Simulation summary

crystal & space group & case & theory & remark & result & experimental value \\
\hline
titanium hafnium oxide (Ti3HfO) & Pm-3m & - & DFT-LDA & - & bulk modulus 167 GPa & - \\
RuCuAl4 & P4/mmm & +1.5% biaxial strain in the (001) plane & DFT-LDA & - & volume 16.1 Å³/atom & - \\
Li2HgGeS3Se & Cm & - & mBJ & - & calculated band gap 2.47 eV & - \\
AgCu2PTe4 & Aem2 & - & DFT (PBEsol) & doubtful: it relaxed to a cell whose proportions differ from the given one's by over 8% & volume 26.2 Å³/atom & - \\
intermetallic TiCuAl & Imma & - & DFT-LDA & - & calculated band gap 0.00 eV & - \\
samarium cobalt germanide (SmCoGe) & P4/nmm & in the SmCoSi lattice & DFT (PBEsol) & - & net magnetic moment 2.03 μB/atom & - \\
cadmium rhodium silicide (CdRhSi2) & P4/nmm & - & r2SCAN meta-GGA & - & density 7.025 g/cm³; mean distance to the nearest neighbour 2.524 Å; lattice constant a 3.685 Å; lattice constant c 9.450 Å; mean distance from the Cd site to its 13 nearest neighbours 2.990 Å & - \\
tungsten(IV) sulfide (WS2) & - & ultrathin sheet, +0.5% equibiaxial in-plane strain & DFT (PBEsol) & - & electron affinity 3.90 eV & - \\
ScAg3As2O8 & C2/m & - & HSE06 hybrid DFT & doubtful & hole mass (harmonic mean over directions) 3.642 m_e & - \\
C10H22MnN4O16P4 & P-1 & at 2.5 GPa & r2SCAN+rVV10 & - & lattice constant a 6.995 Å; lattice constant b 8.544 Å; lattice constant c 8.921 Å; density 2.188 g/cm³; mean distance to the nearest neighbour 1.177 Å; shortest distance from P to its first shell of neighbours 1.497 Å & C10H22MnN4O16P4 (P-1): a = 7.441, b = 8.566, c = 9.68 Å (single crystal, 153 K, single-crystal X-ray diffraction, on the paper's own axes) \\
sodium neodymium oxide (NaNdO2) & R-3m & at 3 GPa & PBEsol+SOC & - & net magnetic moment 0.74 μB/atom & - \\
TlMgSbBr6 & P312 & - & HSE06 hybrid DFT & - & lattice constant a 7.101 Å; lattice constant c 7.429 Å; density 4.248 g/cm³; mean distance to the nearest neighbour 2.778 Å & - \\